First-principles data

FePtPdCu in I-4m2
functional: PBEsol
volume: 13.3 Å³/atom

BaCa6 in R-3
functional: PET-OMat-S (machine-learned potential)
volume: 44.6 Å³/atom

Ga3BN3P in Cm, P = 9 GPa
functional: r2SCAN
volume: 11.3 Å³/atom

PdAg2Sn4 in C2/m
functional: OFR2
volume: 21.9 Å³/atom

Hf4InC2Bi in P-6m2
functional: PBEsol
volume: 17.4 Å³/atom

GeSi7C2 in Imm2
functional: PBEsol
volume: 15.5 Å³/atom

TlSe-type InGaSe2, biaxial ε∥ = +2.4%, (001) plane
functional: r2SCAN
volume: 27.1 Å³/atom

BaSn2 in P6/mmm
functional: r2SCAN
volume: 36.1 Å³/atom
observed: BaSn2 (P-3m1): volume 34.65 Å³/atom (293 K, diffraction)

CO2 in Pnma
functional: r2SCAN+rVV10
volume: 13.5 Å³/atom
observed: CO2 (Pa-3): volume 14.82 Å³/atom (150 K, diffraction)

C14H8S2 in P2_1/c
functional: HSE06+D3
volume: 11.2 Å³/atom

Fe5Sn in P4/mmm
functional: MS1
volume: 13.0 Å³/atom

TaMnRh6 in P4/mmm
functional: PBEsol
volume: 13.9 Å³/atom

CoPt5Cu4 in P4/mmm
functional: PBEsol
volume: 13.2 Å³/atom

C28H20F4N6 in P2_1/m, P = 1.5 GPa
functional: rVV10
volume: 9.2 Å³/atom
observed: C28H20F4N6 (P21/m) at ambient pressure: volume 10.20 Å³/atom (100 K, diffraction)

Mg3P2O8 in Cmce
functional: PET-OMat-S (machine-learned potential)
volume: 10.2 Å³/atom
observed: Mg3P2O8 (P21/c): volume 12.18 Å³/atom (diffraction)

C2H7ClN4O5 in P21/c
functional: PET-OMat-S+D3(BJ) (machine-learned potential)
volume: 9.5 Å³/atom

HfZr3Se12 in Cm, +3% axial strain in the [010] direction
functional: HSE06+D3
volume: 24.5 Å³/atom

BaPbSn2O6 in R32
functional: PBEsol
volume: 13.8 Å³/atom

PbO2 in I4/m
functional: r2SCAN
volume: 17.8 Å³/atom
observed: PbO2 (P42/mnm): volume 13.88 Å³/atom (diffraction)

MoCoGe in Pnma, P = 6 GPa
functional: PET-OMat-S (machine-learned potential)
volume: 13.1 Å³/atom

Sc2IrCoGa4 in Amm2
functional: PBEsol
volume: 15.9 Å³/atom

HgInSbSe in R3m
functional: PBEsol
volume: 32.0 Å³/atom

TiCrP in P-62m, biaxial ε∥ = +1.6%, (0001) plane
functional: HSE06
volume: 12.7 Å³/atom
observed: unstrained TiCrP (P-62m): volume 12.96 Å³/atom (diffraction)

In2Ga2AsSb3 in R-3m
functional: optPBE-vdW
volume: 26.0 Å³/atom

Zr3TaAl2C2 in P-3m1
functional: PBEsol
volume: 16.2 Å³/atom

Fe3Co4Pt3 in P3m1
functional: MACE-MPA-0 (machine-learned potential)
volume: 13.1 Å³/atom

LaAu in Pm-3m
functional: optB88-vdW
volume: 26.2 Å³/atom

BiOF in R-3m
functional: HSE06+D3
volume: 15.3 Å³/atom
observed: BiOF (P4/nmm): volume 14.57 Å³/atom (diffraction)

α-CW2 in P-3m1
functional: SevenNet-0 (machine-learned potential)
volume: 12.7 Å³/atom

CaLaAu2Pb2 in P-3m1
functional: vdW-DF3-opt1
volume: 25.4 Å³/atom

Sn5SiGe6 in P3m1, biaxial ε∥ = -3%, (0001) plane
functional: AM05
volume: 26.4 Å³/atom

ScAg5As in P4/mmm
functional: SCAN+rVV10
volume: 18.8 Å³/atom